First-principles data

formula & symmetry & system & method & remark & result & expt. \\
\hline
RuIr3 & Pmmm & - & vdW-DF3-opt2 & - & cell volume per atom 14.1 Å3/atom & - \\
ScGeSe$_3$ & Cmc2$_1$, no. 36 & +1% biaxial strain parallel to (010) & r²SCAN+rVV10 & without LO-TO splitting & highest Γ-point phonon frequency 280 cm-1 & - \\
wurtzite gallium(III) arsenide & - & -1% biaxial strain parallel to (11-20) & MS1 & - & cell volume per atom 22.8 Å3/atom & unstrained GaAs (F-43m): volume = 22.59 Å³/atom (diffraction) \\
YCsO$_2$ & P6$_3$/mmc, no. 194 & - & M08-SO & - & calculated min. direct gap 5.141 eV & - \\
MoRu3RhAl3 & Amm2 & - & r²SCAN & - & DOS near E$_F$ (about ±0.2 eV) 0.197 states/eV per atom & - \\
Au$_3$CuAg$_2$ & C2/m, no. 12 & +1.5% axial strain in the [010] direction & r²SCAN & - & cell volume per atom 16.5 Å3/atom & - \\
TaIr2Cu & I4/mmm & -0.8% biaxial strain in the (001) plane & PET-MAD-S 1.6 (machine-learned potential) & - & energy difference ΔE with respect to the unstrained lattice 0.895 meV/atom; mean biaxial stress (tension positive) -1.147 GPa & - \\
MnP-type nickel monosilicide & Pnma, no. 62 & +2.25% axial strain in the [010] direction & r²SCAN & - & DOS near E$_F$ (about ±0.2 eV) 0.243 states/eV per atom; energy difference ΔE with respect to the unstrained lattice 2.788 meV/atom; uniaxial stress (tension positive) 3.388 GPa & - \\
Ba$_2$SrCa & F-43m, no. 216 & - & HISS+SOC & - & cell volume per atom 58.3 Å3/atom & - \\
VMoSSe3 & P3m1 & on the lattice of TaMoSSe3 & rVV10 & - & DOS near E$_F$ (about ±0.2 eV) 0.196 states/eV per atom; spin polarisation in the vicinity of the Fermi level -69.46 %; highest spin moment of any atom 0.957 μ_B & - \\
BaNi2Pb2O7 & I4/mmm & - & PBEsol & not the ground state & bulk elastic modulus 119 GPa & - \\
Na$_2$LiTlI$_4$ & Cmmm, no. 65 & -1% biaxial strain parallel to (010) & RS-DDH & - & calculated band-gap energy 4.16 eV & - \\
LaPdSi & I41md & - & OFR2 & - & cell volume per atom 21.9 Å3/atom & - \\
SrSnS$_2$ & Pm, no. 6 & - & PBEsol & - & elastic Debye temperature θ$_D$ 242.5 K & - \\
Si4C3Ge & P-43m & +3% biaxial strain in the (001) plane, other dimensions held & PBEsol & - & energy difference ΔE with respect to the unstrained lattice 25.24 meV/atom; mean biaxial stress (tension positive) 10.10 GPa & - \\
Ti$_4$GaSn & P-6m2, no. 187 & - & HSE12s & - & lowest Γ-point phonon frequency excluding acoustic modes (imaginary reported as negative) 105.3 cm-1 & - \\